Simulation summary

| Formula | Symmetry | Case | Theory | Remark | Volume [Å³ per atom] | expt. |
|---|---|---|---|---|---|---|
| CuCd2GaS4 | I-42m, #121 | - | r2SCAN | - | 21.8 | - |
| AuI (gold monoiodide) | P6_3mc, #186 | - | PBEsol | doubtful | 32.3 | AuI (P42/ncm): volume = 32.48 Å³/atom (diffraction) |
| Cs2AuSbCl6 | P4/mmm, #123 | P = 1 GPa | PBEsol | - | 29.1 | - |
| TiCd2 | P63/mmc | - | SevenNet-0 (machine-learned potential) | - | 20.0 | - |
| YHfZr3AlN2 | P3m1 | at 15 GPa | PBEsol | - | 15.7 | - |
| spinel CdIn2O4 | Fd-3m | - | PBE+D3 | doubtful | 14.0 | volume = 13.75 Å³/atom (diffraction) |
| TaVNb2O10 | Cm, #8 | P = 5 GPa | PBEsol | - | 12.5 | - |
| MgGeN2 | P3m1 | - | PBE | - | 12.3 | - |
| TiSiO4 (titanium orthosilicate) | F-43m, #216 | P = 4 GPa | PBEsol | - | 20.0 | - |
| ordered In0.5Ga0.375Al0.125N | P3m1, #156 | -1% biaxial strain parallel to (11-20) | GFN1-xTB (tight binding) | - | 14.8 | - |
| wurtzite ZnO | P63mc | +1.5% biaxial strain in the (0001) plane | PET-MAD-S 1.6 (machine-learned potential) | - | 12.0 | unstrained ZnO (P63mc): volume = 11.90 Å³/atom (293 K, diffraction) |
| Y2Al3BN6 | Cm, #8 | P = 3 GPa | PBE | - | 12.1 | - |
| ZnSnO2 | P4/nmm, #129 | - | LDA | - | 13.5 | - |
| ErCo6Sn2Ge4 | P6/mmm, #191 | - | PBE | - | 14.5 | - |
| MgIn2HfO6 | P-3m1, #164 | - | PBEsol | - | 12.6 | - |
| α-soda ash | - | +1.5% biaxial strain parallel to (0001) | PET-OMAD-S (machine-learned potential) | - | 12.5 | unstrained Na2CO3 (C2/m): volume = 11.52 Å³/atom (diffraction) |
| TiSnS4 | Imma, #74 | -4.5% biaxial strain parallel to (001) | PBEsol | - | 20.4 | - |
| ordered LiCaSb0.5As0.5 | Pmm2, #25 | - | PET-MAD-S 1.6 (machine-learned potential) | - | 23.5 | - |
| rutile HfO2 | P42/mnm | - | BLYP | - | 13.1 | HfO2 (P21/c): volume = 11.53 Å³/atom (diffraction) |
| ordered Sc0.2In0.4Al0.4N | R3m, #160 | - | MS2 | - | 13.3 | - |
| ScAlTe2H2 | Pmm2, #25 | P = 8 GPa | PBEsol | - | 14.8 | - |
| TaNbO5 | Pmc2_1, #26 | -1.5% biaxial strain parallel to (001) | PET-OMAD-S (machine-learned potential) | - | 16.9 | - |
| InGaN2 | P3m1 | -2% biaxial strain in the (0001) plane | PBEsol | - | 13.0 | - |
| CaNi2O4 | I4_1/a, #88 | +3.6% biaxial strain parallel to (001) | MACE-MPA-0 (machine-learned potential) | - | 11.7 | - |
| ordered Hf0.5Zr0.5Si | Pmn2_1, #31 | - | PET-OMAD-S (machine-learned potential) | - | 17.0 | - |
| Zr6TiTe2 | P-62m | - | PBE | - | 22.2 | - |
| HgZn5Se6 | Pm | +1% biaxial strain in the (001) plane | LDA | - | 23.1 | - |
| CdTe (cadmium telluride) | - | - | SevenNet-0 (machine-learned potential) | - | 36.4 | volume = 34.01 Å³/atom (diffraction) |
| CrZrO3 | Pnma, #62 | - | r2SCAN | not the ground state | 11.9 | - |
| ordered Al0.625In0.375P0.25As0.25Sb0.5 | Cm, #8 | +0.8% biaxial strain parallel to (010) | PET-OMAD-S (machine-learned potential) | - | 27.2 | - |
| Ag2FCl | R-3m, #166 | - | PBE | - | 18.5 | - |
| GeSi2 | I-4m2, #119 | -1% uniaxial strain parallel to [001] | PBEsol | - | 20.9 | - |